Simulation summary

Formula & Symmetry & System & experimental value & Functional & Remark & Result \\
\hline
Ge$_2$Si$_6$VW$_3$ & Cm, no. 8 & - & - & PET-MAD-S 1.6 (machine-learned potential) & - & polycrystalline shear modulus in the Voigt-Reuss-Hill approximation 160.7 GPa; Hill-averaged Young's modulus 375.1 GPa \\
BaO$_6$SnTi$_2$ & Amm2, no. 38 & - & - & B3LYP & - & theoretical electronic band gap 2.70 eV \\
CrMo$_2$N$_6$Zr$_3$ & P3m1, no. 156 & - & - & HSE06 & not the ground state & maximum spin magnetic moment on a single atom 2.325 μ_B \\
GaS & - & sheet, +1.2% biaxial strain in its plane & - & RPBE & - & valence band maximum below the vacuum level 6.09 eV \\
ordered Cd$_{0.5}$Hg$_{0.5}$Se & P-4m2, no. 115 & at 4 GPa & - & LDA & - & V/N 26.0 Å³ per atom \\
Ga$_2$InN$_2$Sb & Imm2, no. 44 & - & - & PBEsol & - & E$_{form}$ -0.14 eV atom⁻¹ \\
CdO$_3$Sn & C2/m, no. 12 & - & CdO3Sn (Pnma): band gap = 3.0 eV (powder) & PBE0@PBE & - & theoretical smallest direct gap 2.543 eV \\
cubic perovskite CsF$_3$Mg & - & +1.6% biaxial strain in the (001) plane & - & GW (G0W0 from PBE) & - & theoretical smallest direct gap 10.34 eV \\
O$_3$PbTi & P4mm, no. 99 & +3.6% biaxial strain in the (001) plane, other dimensions held & - & HSEsol & - & theoretical smallest direct gap 3.123 eV \\
AuTa & P4/mmm, no. 123 & on the lattice of AuCu & - & PBEsol & - & nearest-neighbor distance averaged over all atoms 2.677 angstrom; ⟨d$_{NN}$⟩ (Ta site, 12-fold coordination) 2.726 angstrom \\
SrZnMnF7 & C2 & - & - & r²SCAN & - & theoretical E$_g$ sampled on the k-grid (possibly larger than the full-zone gap, set to 0 when less than 0.1 eV) 0.82 eV \\
O$_4$SiZr & F-43m, no. 216 & at 5 GPa & O4SiZr (I41/amd) at ambient pressure: band gap = 7.1 eV (estimate from synchrotron-excited luminescence spectra) & PBE & doubtful & theoretical electronic band gap 4.94 eV \\
HfSSe & P3m1, no. 156 & - & - & PBE+D3(BJ) & - & bulk modulus K 38 GPa \\
Bi$_2$S$_3$ & - & 2D slab & - & r²SCAN+D3(BJ) & - & directionally averaged hole effective mass (harmonic mean) 1.442 mₑ \\
cubic TlCo$_3$N & No. 221 & - & - & PET-OMat-S (machine-learned potential) & - & polycrystalline shear modulus in the Voigt-Reuss-Hill approximation 75.70 GPa; Hill-averaged Young's modulus 199.3 GPa; C$_{11}$ 285.2 GPa; C$_{12}$ 129.2 GPa; C$_{44}$ 74.23 GPa; Hill-averaged Poisson ratio 0.317 \\
C$_2$FV$_3$ & P-4m2, no. 115 & on the lattice of Ti3C2F & - & PBE & - & nearest-neighbor distance averaged over all atoms 2.173 angstrom; avg. 1NN shell distance (V site) 2.214 angstrom \\
wurtzite InSb & P6$_3$mc, no. 186 & +0.75% shear strain between [0001] and [11-20] & - & PET-OMat-S (machine-learned potential) & - & lowest zone-centre optic mode frequency (negative when imaginary) 30.92 1/cm \\
LaLuO$_3$ & P2$_1$/m, no. 11 & - & LaLuO3 (perovskite, Pnma): static permittivity = 22 (single crystal) & PBEsol & - & low-frequency dielectric constant 20.9 \\
P$_2$Ru$_2$Y & I4/mmm, no. 139 & +2% uniaxial strain along [001], other dimensions held & - & LDA (VWN) & - & theoretical electronic band gap 0.00 eV \\
CdTiO3 & Imma & - & CdTiO3 (phase not stated): formation enthalpy = -1231.8 kJ/mol (298 K) & r²SCAN & doubtful: it includes the strain energy of another functional's geometry & E$_{form}$ -2.54 eV atom⁻¹ \\
ordered CdS$_{0.5}$Se$_{0.25}$Te$_{0.25}$ & P3m1, no. 156 & - & - & HSE06 & - & theoretical smallest direct gap 0.766 eV \\
NiSi2 & Fm-3m & at 16 GPa & NiSi2 (Fm-3m) at ambient pressure: volume = 13.17 Å³/atom (diffraction) & rSCAN & - & V/N 12.0 Å³ per atom \\
AgOsS$_3$ & R3c, no. 161 & +2% biaxial strain in the (0001) plane & - & revPBE & - & D(E) averaged from about 0.2 eV below to about 0.2 eV above E$_F$ 0.694 states/eV per atom \\
ordered Ge$_{0.125}$Si$_{0.875}$ & R3m, no. 160 & -1.5% biaxial strain in the (0001) plane & - & mBJ & - & theoretical smallest direct gap 2.245 eV \\